Calculated properties

At the PBE+D3(BJ) level, a sheet of Sb2Cl3I3 (space group P31m) (2 layers) shows a cleavage energy of 0.2 J/m2. At the GFN1-xTB (tight binding) level, ZrGeSi₄N₈ (space group Pm, #6) shows a volume of 12 Å³/atom. According to PET-MAD-S 1.6 (machine-learned potential), ordered In₀.₈Al₀.₁Ga₀.₁As (space group Pm, #6) has a shear modulus (Hill average) of 26.70 GPa, a Young's modulus (Hill average) of 69.32 GPa, a highest zone-centre vibration of the computed cell of 348.5 cm⁻¹ and an energy of mixing from In4GaAs5 and In4AlAs5 in the R3m structure of 0.562 meV/atom. According to r2SCAN meta-GGA, a (010)-oriented surface of ordered In₀.₇₅Ga₀.₂₅P (space group Cm, #8) (10.2 Å film) has a calculated smallest direct gap of 1.601 eV. Measurements on In0.75Ga0.25P (P63mc) find a band gap of 1.6 eV (nanostructure, 10 K, photoluminescence assigned to band-to-band emission). According to DFT (PBE), a (100)-oriented surface of LaSi₂NbO₈ (space group I4̄m2, #119) (6.9 Å film) has a calculated smallest direct gap of 2.741 eV. At the DFT (PBE) level, ordered Ta₀.₂₅Nb₀.₇₅ (space group Fm3̄m, #225) shows a density of states within about 0.2 eV of the Fermi level of 1.504 states/eV per atom and a mean Fermi velocity of 5.226 10⁵ m/s. At the DFT (PBE) level, a (100) thin film of TaMo intermetallic (about 10 Å thick, with Nb for the outermost Ta) shows a work function of 3.7 eV. According to PBE0@PBE, a (001)-oriented surface of halite (common salt) (11.2 Å film) has a calculated smallest direct gap of 7.132 eV. Experiment gives bulk NaCl (rock-salt, Fm-3m) a band gap of 8.5 eV (approximate). According to DFT (PBE), the neutral Bᵢ defect in IrCuAl₄ intermetallic (space group I422, #97) (24-atom cell) has a density of states within about 0.4 eV of the Fermi level of 0.355 states/eV per atom. According to DFT (PBE), a (010)-oriented surface of PtNiSi₂ (platinum nickel silicide) (space group Pmc2₁, #26) (11.7 Å film) has a surface energy of 2.0 J/m2. At the PBE0@PBE level, a (010)-oriented surface of monoclinic hafnium(IV) oxide (space group P2₁/c, #14) (10.4 Å film) shows a calculated smallest direct gap of 4.043 eV. In experiments on bulk HfO2 (monoclinic, P21/c), the smallest direct gap is 5.61 eV (powder, 300 K, diffuse reflectance). At the SCAN level, a neutral Co interstitial in CoSi2 (space group I4/mmm) (under -1.2% of biaxial strain in the (001) plane, 24-atom cell, Si-rich) (remark: doubtful: it includes the strain energy of another functional's geometry) shows a defect formation energy of 0.6 eV. At the DFT (PBE) level, the neutral Vac_Mg defect (site 1 of 3) in Mg₃CdZn₂O₆ (magnesium cadmium zinc oxide) (space group P3m1, #156) (36-atom cell) shows a mean outward shift of the defect site's first shell of neighbours of 0.284 Å and a largest shift of a host atom of 0.360 Å. According to DFT (PBE), a (112̄0)-oriented surface of ordered PdSe₀.₅Te₀.₅ (space group P6̄m2, #187) (6.1 Å film) has a work function of 4.8 eV. At the DFT (PBE) level, the neutral Vac_B defect in boron nitride (BN) (space group I4̄m2, #119) (under -2% of biaxial strain in the (001) plane, 32-atom cell) shows a mean outward shift of the defect site's first shell of neighbours of 0.124 Å and a largest shift of a host atom of 0.124 Å. At the r2SCAN meta-GGA level, a (101) film of Al2Cu (about 10 Å thick, with Ir for the outermost Cu) shows a work function of 4.7 eV. According to MACE-MPA-0 (machine-learned potential), ordered SrHf₀.₅Zr₀.₅O₃ (space group I4/m, #87) (remark: doubtful: the cell and its end members may not have kept one structure) has an energy of mixing from SrZrO3 and SrHfO3 in the I4/mcm structure of 0.896 meV/atom. At the DFT (PBE) level, a (112̄0)-oriented surface of ordered Sc₀.₅Al₀.₅N (space group P3m1, #156) (5.0 Å film) shows a calculated smallest direct gap of 1.868 eV. According to PBE+D3, Rb₄Cl₃F (space group Pm3̄m, #221) has an energy of formation of -2.4 eV/atom. At the MACE-MPA-0+D3(BJ) (machine-learned potential) level, Ba6SnSiO10 (space group I-42m) shows a highest zone-centre vibration of the computed cell of 827.8 cm⁻¹. According to DFT (PBEsol), CsTlTiF₆ (cesium thallium titanium fluoride) (space group P3m1, #156) has a volume of 18 Å³/atom. According to DFT-LDA, TaMoSe4 (space group P-6m2) has a density of states within about 0.4 eV of the Fermi level of 0.372 states/eV per atom. According to DFT (PBEsol), a (112̄0)-oriented surface of InGaNSb (space group R3m, #160) (3.9 Å film) has a surface energy of 0.3 J/m2. According to r2SCAN meta-GGA, a neutral B vacancy in AlB2-type TaB2 (space group P6/mmm) (under +0.75% of biaxial strain in the (0001) plane, 24-atom cell) has a density of states within about 0.4 eV of the Fermi level of 0.255 states/eV per atom. According to DFT (PBEsol), cubic perovskite calcium titanium trioxide has a volume of 11 Å³/atom. As measured, CaTiO3 (Pnma) has a volume of 11.18 Å³/atom (diffraction). According to rev-vdW-DF2, the (11-20) surface of WSiC2 (space group R3m) (9.3 Å film) has a calculated band gap of 0.0 eV. According to DFT (PBEsol), Nb₂VC₃ (niobium vanadium carbide) (space group Immm, #71) has a mean distance from V to its 6 nearest neighbours of 2.146 Å. According to DFT-LDA, a two-dimensional (2D) nanosheet of ordered Zr₀.₂₅Ti₀.₇₅NCl (space group Cmm2, #35) (2 layers) (remark: doubtful) has an electron affinity of 6.3 eV. At the rev-vdW-DF2 level, As substituting for Te (next to 3 W) in NbWTe4 (space group P-6m2) (1 in 16) (remark: doubtful: the average over energy may be far from the value at the Fermi level itself, and can even change the other way) shows a density of states within about 0.4 eV of the Fermi level of 0.560 states/eV per atom. According to DFT (PBEsol), a (110)-oriented surface of RuRh₂Co₂ intermetallic (space group I4/mmm, #139) (3.7 Å film) has a surface energy of 2.9 J/m2. According to DFT (PBEsol), a (112̄0)-oriented surface of Nb₂CN (space group R3̄m, #166) (9.4 Å film) has a surface energy of 2.9 J/m2. According to DFT (PBEsol), the (110) surface of Mg2PdZn (space group P4/mmm) (6.8 Å film) has a mean distance to the nearest neighbour of 2.712 Å, a distance between the film's outermost nuclei of 4.691 Å and a shortest distance between two atoms of 2.614 Å.